Computed values

compound	space group	system	method	remark	result	experiment
C$_{2}$H$_{6}$N$_{10}$O$_{2}$	P-1	-1% equibiaxial strain in (001)	optB86b-vdW	doubtful	direction-averaged hole mass m$_{h}$ (harmonic mean) 5.544 m₀	-
La-Cu-Al compound LaCu$_{3}$Al$_{2}$	P6/mmm	-	PET-MAD-S 1.6 (machine-learned potential)	-	C$_{44}$ 62.94 GPa; ν$_{H}$ 0.293; v$_{L}$ (polycrystal) 4.949 km/s; v$_{t}$ (polycrystal) 2.677 km/s; elastic-constant Debye temperature T$_{D}$ 348.6 K	-
Ti-Nb-Mo compound TiNb$_{4}$Mo	F-43m	lattice fixed to that of TiV$_{4}$Mo	r²SCAN	-	density of electronic states g(E) within roughly 0.2 eV on either side of the Fermi level 0.657 states/eV per atom; Hill-averaged shear modulus G$_{H}$ 76.33 GPa; VRH Young's modulus 214.7 GPa; C$_{11}$ 484.4 GPa; C$_{12}$ 330.8 GPa; C$_{44}$ 76.01 GPa	-
Rh-Ni-Zn-Ga compound RhNiZnGa	F-43m	(110) plane strained biaxially by +3.6%, remaining dimensions unchanged	MACE-MPA-0 (machine-learned potential)	-	energy relative to the unstrained structure 35.50 meV per atom; average in-plane normal stress (+ tensile, − compressive) 10.83 GPa	-
Ta-Rh compound TaRh	R-3m	-	GGA-PBEsol	without LO-TO splitting	maximum zone-center phonon frequency (no LO-TO splitting) 191 cm-1	-
magnesium zinc vanadium oxide MgZnV$_{2}$O$_{6}$	Amm2	↑↑↓	r²SCAN0	doubtful: the k-mesh, or the interpolation on it, may be too coarse	ΔE vs. the state converged from a ferromagnetic initial guess -0.476 meV per V atom	-
Ga$_{2}$Al$_{2}$N$_{3}$P	Cm	-	PET-OMat-S (machine-learned potential)	-	elastic-constant Debye temperature T$_{D}$ 595.4 K	-
uranium silver silicide UAgSi	P6$_{3}$/mmc	-	DFT-LDA	-	density of electronic states g(E) within roughly 0.2 eV on either side of the Fermi level 1.529 states/eV per atom; spin polarisation in the vicinity of the Fermi level 22.33 %; largest local magnetic moment (spin contribution) 1.897 μ_B	-
CB$_{4}$Cl$_{6}$O	R3m	-	HSE06+BSE	doubtful: the result may have an error that comes from the set-up or the analysis	E$_{opt}$ (first bright exciton) 3.569 eV	-
Ta-Mn-Pd compound Ta$_{2}$MnPd$_{9}$	I4/mmm	I4/mmm configuration, 56% heteroatomic pairs	r²SCAN	-	calculated electronic band gap 0.00 eV	-
magnesium cadmium zinc selenide MgCd$_{2}$ZnSe$_{4}$	P-42m	-	GGA-PBEsol	doubtful	⟨ε$_{∞}$⟩ 6.865; static refractive index n(0) averaged over directions 2.620	-
Mn-Pt-Zn-Cu compound Mn$_{4}$Pt$_{2}$ZnCu	C222	-	BEEF-vdW	-	magnetic moment per atom 0.01 μB/atom	-
Cr2MoAg12	I4/m	-	PBEsol+DMFT	-	largest long-lived d-shell local moment in the paramagnetic state 4.501 μ_B; max. instantaneous d moment 4.560 μ_B	-
Na4In4As3P	P1	-	HSE	-	calculated electronic band gap 0.79 eV	-
cerium iridium palladium silicide Ce$_{2}$Ir$_{3}$PdSi$_{4}$	P-4m2	at 5 GPa	HSE12	-	magnetic moment per atom 0.20 μB/atom	-
ZrSn$_{2}$S$_{4}$Se$_{2}$	Cm	+0.8% strain applied along the [010] axis	rev-vdW-DF2	-	conduction-band effective mass 0.48 m₀	-
lead magnesium selenide PbMgSe$_{2}$	Pmc2$_{1}$	-	HSE	-	volume per atom 31.6 Å3/atom	-
ZrSnPt3Se10	P3m1	+0.8% biaxial strain in the (0001) plane	r²SCAN+rVV10+SOC	-	density of electronic states g(E) within roughly 0.4 eV on either side of the Fermi level 0.158 states/eV per atom	-
Mn-Co-Al compound MnCo$_{2}$Al	Pm-3m	-	r²SCAN	-	formation energy per atom -0.34 eV/atom	MnCo2Al (alloy, Pm-3m): formation enthalpy -110.4 kJ/mol (298 K, high-temperature direct synthesis calorimetry)
C$_{6}$H$_{6}$O$_{7}$	P2$_{1}$2$_{1}$2$_{1}$	at 0.5 GPa	optB86b-vdW	-	calculated direct band gap 4.399 eV	-
palladium nickel boride PdNi$_{3}$B$_{2}$	Fmm2	+2% strain applied along the [100] axis	DFT-LDA	-	density of electronic states g(E) within roughly 0.2 eV on either side of the Fermi level 0.556 states/eV per atom	-
Y-Ga compound YGa$_{3}$	Pm-3m	-1% equibiaxial strain in (001)	GGA-PBEsol	-	volume per atom 18.3 Å3/atom	-
rubidium vanadium bromide Rb$_{2}$VBr$_{5}$	I4mm	-0.8% strain applied along the [001] axis	GGA-PBEsol	-	volume per atom 34.9 Å3/atom	-
Ni-Zn compound NiZn$_{3}$	I4/mmm	-	PBEsol+DMFT	-	largest long-lived d-shell local moment in the paramagnetic state 0.037 μ_B; max. instantaneous d moment 0.872 μ_B; quasiparticle mass enhancement 1.112	-